Simulation summary

Formula, Symmetry, Case, Functional, Remark, Result, experimental value
CoCuAuNi2, P4mm, -, r²SCAN, -, theoretical energy band gap 0.0 eV, -
GeMg₄O₅, "I4/mmm, #139", -, PBEsol, doubtful, reflectance at 589 nm 15.99 %, -
Ba2SnGeO6, P4/mmm, -, SevenNet-l3i5 (machine-learned potential), -, softest optical mode frequency at q = 0 (negative if unstable) -118.7 cm⁻¹, -
IrHfLiGe, "F-43m, #216", -, PBEsol, -, theoretical energy band gap 1.1 eV, -
Ti₂ZrTaO₈, "P422, #89", -, mTASK, -, mean density of states in a window of roughly ±0.4 eV centred on EF 0.212 states/eV per atom; spin polarization ratio near the Fermi energy 99.86 %; largest local spin magnetic moment μ_spin 0.478 μ_B, -
CsAgPdSe2, Imm2, on the lattice of CsKPdSe2, HSE06, -, average nearest-neighbor distance 2.750 Å; Ag-site bond length averaged over the 17 nearest neighbours 3.946 Å, -
PbNiH₆, "R-3m, #166", (10-10)-plane biaxial strain: +1.2%, HSE06, -, cell length c 11.97 Å; ρ_calc 6.091 g/cm^3; average nearest-neighbor distance 1.626 Å; shortest center-to-vertex distance in the Ni coordination polyhedron 1.489 Å; maximum first-shell Ni–neighbour separation r_max 1.490 Å; ε⊥ (normal to the (10-10) plane) -0.836 %, -
SiC, P3m1, +1% uniaxial strain along [1-100], r²SCAN, -, V/N 10 Å^3/atom, unstrained SiC (R3m): volume = 10.36 Å³/atom (diffraction)
ordered In₀.₈Ga₀.₂Sb, "R-3m, #166", -, r²SCAN, -, a-axis lattice constant 4.271 Å; cell length c 51.81 Å; ρ_calc 6.925 g/cm^3; average nearest-neighbor distance 2.987 Å, -
orthorhombic Bi₂S₃, -, (100)-plane biaxial strain: +3%, PET-OMAD-S+D3(BJ) (machine-learned potential), -, V/N 24 Å^3/atom, unstrained Bi2S3 (Pnma): volume = 24.91 Å³/atom (diffraction)
GaCo₄Sc₅, "P4/mmm, #123", -, r²SCAN, -, mean density of states in a window of roughly ±0.2 eV centred on EF 0.367 states/eV per atom; spin polarization ratio near the Fermi energy 14.68 %; largest local spin magnetic moment μ_spin 1.167 μ_B, -
K₂Ge₂H₄ICl, "Pm, #6", -, DD-PBE0, -, theoretical direct band gap 4.234 eV, -
CuMg₂, "Fm-3m, #225", -, EAM (force field), -, bulk modulus 35 GPa, -
C₂₀H₁₆Br₂, "P-1, #2", P = 6 GPa, vdW-DF2, -, harmonic mean of the directional hole effective masses 1.840 m_0, -
Zn₄Hg₄SeSTe₆, "P1, #1", (001)-plane biaxial strain: +1.2%, r²SCAN, -, V/N 30 Å^3/atom, -
In3GaTeSe3, Pm, Pm order with 28% unlike pairs, rev-vdW-DF2, -, total energy with respect to the Pm configuration with 39% unlike-atom pairs -0.367 meV/atom, -
AlCo₆Ni, "P4/mmm, #123", -, PBEsol, -, V/N 11 Å^3/atom, -
InScY₂N₄, "Pmm2, #25", -, GW (G0W0 from HSE06), -, theoretical energy band gap 1.9 eV, -
Ge₃S₂Te₄, "P3m1, #156", P = 4 GPa, HSE06, -, mean density of states in a window of roughly ±0.2 eV centred on EF 0.431 states/eV per atom, -
Ge₄Sn₂S₃Te₃, "P3m1, #156", -, PBEsol, -, V/N 24 Å^3/atom, -
HfSr₂S₄, "Pbam, #55", -, PBEsol, -, polycrystalline transverse sound velocity 2.566 km s⁻¹; ΘD (elastic) 294.3 K, -
BiPt₈Sc₂, "P4/mmm, #123", -, SevenNet-l3i5 (machine-learned potential), -, softest optical mode frequency at q = 0 (negative if unstable) 39.85 cm⁻¹, -
MnOs3Al2, Cmmm, at 8 GPa, PBEsol, -, a-axis lattice constant 4.176 Å; cell parameter along the b axis 12.50 Å; cell length c 2.948 Å; ρ_calc 14.67 g/cm^3; average nearest-neighbor distance 2.535 Å; Os-site bond distance averaged over the first neighbor shell 2.689 Å, -
TlHg₂LiTe₄, "I-42m, #121", -, PBEsol+D3(BJ), doubtful: the gap is so narrow that the bands may be inverted, electron effective mass m* 0.04 m_0, -